DFT results

When perovskite SrTaNO2 (I4/mcm) is calculated with GGA-PBE, the theoretical band gap is 0.83 eV. Experimentally, SrTaNO2 (I4/mcm) has a band gap of 2.1 eV (tetragonal perovskite, powder, diffuse reflectance).
When the (100) surface of TiNiSi (P4/nmm) (7.2 Å film) is calculated with DFT-LDA (remark: doubtful: it includes the strain energy of another functional's geometry), the γ$_{surf}$ is 2.95 J/m^2.
When alpha-cristobalite germanium(IV) oxide is calculated with MACE-MPA-0 (machine-learned potential), the cell volume per atom is 16.1 Å³ per atom. When GeO2 (P42/mnm) is measured, the volume is 9.26 Å³/atom (diffraction).
We ran r²SCAN on LaGdY10 (Cm) (remark: doubtful: it includes the strain energy of another functional's geometry) and found that its formation energy referenced to the Amm2 phases of GdY$_{5}$ and LaY$_{5}$ is -8.359 meV/atom.